Formula & Space group & Case & Theory & Result & experimental value \\
\hline
SrF (strontium monofluoride) & P4/mmm & - & DFT (PBE) & largest atomic moment 0.18 μB; magnetisation 0.00 T; size of the spin polarisation at Fermi level 0.0 %; lead of parallel spins over the best other order 0.0 meV per magnetic atom & - \\
GdCs$_{5}$Se$_{4}$ & Pmmn, No. 59 & - & DFT (PBE) & calculated band gap 1.76 eV & - \\
RaBaTh2O6 & Imm2 & - & HSE06 hybrid DFT & calculated least direct gap 4.99 eV; density 8.29 g/cm³; energy above competing phases 10 meV/atom & - \\
VClF$_{2}$ & Ima2 & - & r2SCAN+U & volume 15.8 Å³/atom & - \\
Eu2Zn2As3 & C2/m & - & DFT (PBE) & largest atomic moment 6.76 μB; magnetisation 1.00 T; size of the spin polarisation at Fermi level 58 %; lead of parallel spins over the best other order 5 meV per magnetic atom & - \\
LuTaO$_{4}$ (lutetium tantalate) & P2$_{1}$ & compare: structure & DFT-LDA & volume in LDA 10.77 Å³ per atom; formation energy in LDA -3.551 eV per atom & LuTaO4 (P2/c): volume = 11.92 Å³/atom (diffraction) \\
ZnBe$_{2}$N$_{2}$ & P$\bar{4}$m2 & - & r2SCANh & calculated least direct gap 4.21 eV; density 4.43 g/cm³ & - \\
V$_{2}$CoB$_{5}$ & Cmcm & - & DFT (PBE) & calculated band gap 0.00 eV & - \\